Calculated properties

crystal  space group  system  measured  functional  volume [Å³/atom]
AlHfCaSrO₆  #216  -  -  MACE-MPA-0 (machine-learned potential)  12.4
ordered SnS₀.₅Se₀.₅  #123  under uniaxial strain of +1.6% in the [100] direction  -  DFT-r2SCAN  26.0
Ga₂InSb₃  #21  -  -  DFT-PBEsol  30.5
BaSrTi2O6  P4mm  +3% biaxial strain in the (001) plane  -  DFT-PBEsol  12.7
ordered CoGe₀.₅Si₀.₅  #4  -  -  PET-OMat-S (machine-learned potential)  11.7
wurtzite InSb  #186  under uniaxial strain of +0.75% in the [1-100] direction  unstrained InSb (F-43m): volume = 34.12 Å³/atom (diffraction)  DFT-r2SCAN  35.4
NaLaZr2O6  Fm-3m  -  -  AM05  13.9
In₄AsPSb₂  #6  -  -  PET-OMAD-S (machine-learned potential)  30.4
orthorhombic tridymite (SiO₂)  #20  -  volume = 15.08 Å³/atom (diffraction)  PET-OMat-S (machine-learned potential)  15.6
Nb₂TaCN₂  #12  at a pressure of 4 GPa  -  MACE-MPA-0 (machine-learned potential)  11.0
GaIn₅Te₂Se₄  #156  -  -  PBE+D3(BJ)  30.3
RePdTe₄  #164  at a pressure of 3 GPa  -  rev-vdW-DF2  24.0
ordered Ga₀.₂Al₀.₈N  #44  -  -  MACE-MPA-0+D3(BJ) (machine-learned potential)  10.6
V4Ni4SnSi3  P-43m  -  -  DFT-PBE  14.5
ordered Sn₀.₄Ge₀.₂Si₀.₄  #44  under uniaxial strain of +2.4% in the [100] direction  -  PET-OMAD-S (machine-learned potential)  26.1
CoErGe  #62  -  -  DFT-PBE  17.1